Formula & Space group & System & Theory & Remark & Result & lab value \\
\hline
BiF2Cl & - & (001) film, about 14 Å thick (on the ordered crystal's own axes), with H for the outermost F & DFT-HSE06 & - & computed minimum direct energy gap 3.352 eV & - \\
Ruddlesden–Popper Sr3Ti2O7 & - & Sb atom occupying a Ti lattice site, 1 out of 8 & DFT-r2SCAN & doubtful: the moment doesn't fit the electron count, so bands are partly filled on this k-mesh & net spin magnetic moment per cell 0.556 μB; max. atomic spin moment ms 0.099 μB & - \\
InTaO3 (010) & No. 12 & 8.3 Å thick layer & HISS & - & computed minimum direct energy gap 2.672 eV & - \\
Fe2AgAl3 (110) & No. 123 & 8.1 Å thick layer & PBEsol+DMFT & - & max. long-lived d moment (PM state) 1.503 μB; max. instantaneous d moment 2.092 μB; mass enhancement m*/m 2.647 & - \\
Cu2HgI4 & No. 111 & Ga atom occupying a Hg lattice site, 1 out of 4 & DD-RSH-CAM & doubtful: the run may have ended in a false, metastable or unconverged electronic or spin state & computed maximum gap around the Fermi energy 1.006 eV; computed energy gap between occupied and unoccupied states 0.000 eV; net spin magnetic moment per cell 0.500 μB; max. atomic spin moment ms 0.161 μB & Cu2HgI4 (I-42m): band gap 1.96 eV (film, optical measurement) \\
Sn3SSe5 & No. 157 & - & rev-vdW-DF2 & - & E_f -0.37 eV/atom & - \\
Cu3Ga8Ge4 & C2 & - & optPBE-vdW & - & N(E) within ~0.4 eV of EF 0.315 states/eV per atom & - \\
BaV2O6 & P21/c & (010) surface, 7.9 Å film & DFT-r2SCAN & - & mean nearest-neighbor separation 1.806 Å; distance between the top and bottom atomic planes of the slab 7.480 Å; min. internuclear distance 1.630 Å & - \\
ordered Hf0.5Zr1.5Al & No. 164 & - & DFT-PBEsol & - & N(E) within ~0.4 eV of EF 0.939 states/eV per atom; G_Hill 59.05 GPa; Young's modulus (Voigt–Reuss–Hill average) 150.8 GPa; maximum zone-centre vibrational frequency of the computational cell 306.7 cm^-1; formation energy referenced to the P63/mmc phases of Zr2Al and Hf2Al -1.027 meV atom⁻¹; Poisson's ratio (Voigt–Reuss–Hill average) 0.277 & - \\
Ni3In & P63/mmc & (10-10) surface, 4.6 Å film & PBEsol+SOC & - & total magnetic moment per atom 0.23 μB/atom & - \\
ordered Ge0.2Si0.8 & No. 88 & neutral missing Ge atom, 40-atom host supercell, Si-rich regime & r²SCAN+SOC & doubtful: the cells may differ in a second way, such as a distortion that only some of them made, so their differences needn't come from the stated change & formation enthalpy 4.32 eV & - \\
NbMoN2 & No. 51 & neutral N interstitial, 32 atoms per supercell, pure elements as reference & DFT-PBEsol & - & formation enthalpy 2.86 eV & - \\
Al2CO & P-4m2 & neutral C vacancy, 32-atom cell, from the pure elements & MS1 & - & formation enthalpy 2.61 eV & - \\
ZrPt6Zn5 & Cmmm & (010) surface, 12.0 Å film & HISS & doubtful: it includes the strain energy of another functional's geometry & γ_surf 1.84 J/m2 & - \\
Ca2Mg6Y (10-10) & No. 191 & 7.9 Å thick layer & DFT-r2SCAN & - & γ_surf 0.73 J/m2 & - \\
ZrAu3 (100) & No. 59 & 4.8 Å thick layer & HISS+SOC & - & computed band gap 0.00 eV & - \\
ordered Hf0.5Zr2.5C2 & No. 12 & - & DFT-PBEsol & without LO-TO splitting & ω_max(Γ) 611 cm^-1 & - \\
Co4Cu3 (11-20) & No. 166 & 6.2 Å thick layer & DFT-PBEsol & - & workfunction 4.53 eV & - \\
TiW3 (110) & No. 225 & 11.1 Å thick layer & DFT (LDA) & - & N(E) within ~0.2 eV of EF 0.867 states/eV per atom & - \\
Ag8Al3 & No. 12 & neutral Al-on-Ag antisite (site 3 of 4), 33-atom host supercell, Al-rich regime & DFT-PBEsol & - & formation enthalpy -0.13 eV & - \\
Pb3Sn3S4Se2 & No. 156 & neutral missing Se atom (next to 3 Pb and 3 Sn), 36 atoms per supercell, pure elements as reference & DFT-r2SCAN & - & formation enthalpy 1.84 eV & - \\
Zr3Au2In & No. 123 & - & PET-OMAD-S (machine-learned potential) & - & C44 70.71 GPa; Poisson's ratio (Voigt–Reuss–Hill average) 0.336; isotropic aggregate VP 3.967 km/s; polycrystalline shear wave velocity 1.970 km/s; θD from elastic constants 243.9 K & - \\
TaPd6Cu5 (010) & No. 65 & 5.9 Å thick layer & DFT-PBEsol & - & γ_surf 1.76 J/m2 & - \\
BaSrMn2O5 & No. 123 & - & DFT-HSE06 & not the ground state & N(E) within ~0.4 eV of EF 0.072 states/eV per atom; spin polarisation in the vicinity of the Fermi level 100 %; max. atomic spin moment ms 3.469 μB & - \\